Calculated properties

compound	symmetry	expt.	functional	volume [Å³/atom]
SrAu2O4	I41/a	volume = 13.88 Å³/atom (diffraction)	DFT (PBEsol)	14